Simulation summary

KNaSe$_{6}$At$_{2}$ (R3, rhombohedral) / GGA-PBEsol / atomic volume: 38.5 Å³ per atom
MoPt$_{2}$Co (P4/mmm, tetragonal) / HSE / atomic volume: 14.5 Å³ per atom
YZrIn2 (Fm-3m) / SevenNet-l3i5 (machine-learned potential) / atomic volume: 24.4 Å³ per atom
GaSbSeTe$_{2}$ (C2/m, monoclinic) / r2SCAN+D3(BJ) / atomic volume: 31.0 Å³ per atom
NaAlAsH (P63mc), at 12 GPa / rSCAN / atomic volume: 15.0 Å³ per atom
Cu2ZnSiS2Se2 (Fmm2), -2% biaxial strain in the (001) plane / MACE-MPA-0 (machine-learned potential) / atomic volume: 19.8 Å³ per atom
LaTi2Ir2 (I4/mmm) / TM / atomic volume: 19.8 Å³ per atom
Ti$_{4}$Zn (I4/mmm, tetragonal), +1.2% (100) biaxial strain / GGA-PBEsol / atomic volume: 16.2 Å³ per atom
CdZn$_{2}$O$_{3}$ (P31m, trigonal) / PET-OMAD-S (machine-learned potential) / atomic volume: 13.1 Å³ per atom
La$_{2}$SSe$_{2}$ (Immm, orthorhombic) / GGA-PBEsol / atomic volume: 32.6 Å³ per atom
BaCd2Sb2 (Fmmm) / GGA-PBEsol / atomic volume: 29.6 Å³ per atom
CsCoS$_{2}$ (Immm, orthorhombic) / GGA-PBEsol / atomic volume: 25.8 Å³ per atom
TiAuAl (P63/mmc) / GGA-PBEsol / atomic volume: 15.9 Å³ per atom
L21 MnPd$_{2}$In, external pressure of 10 GPa / r²SCAN / atomic volume: 15.2 Å³ per atom
Nb$_{8}$V (I4/mmm, tetragonal) / GFN1-xTB (tight binding) / atomic volume: 17.8 Å³ per atom
C54-TiSi$_{2}$ / DFT-LDA / atomic volume: 13.5 Å³ per atom; vs measured: volume = 14.14 Å³/atom (diffraction)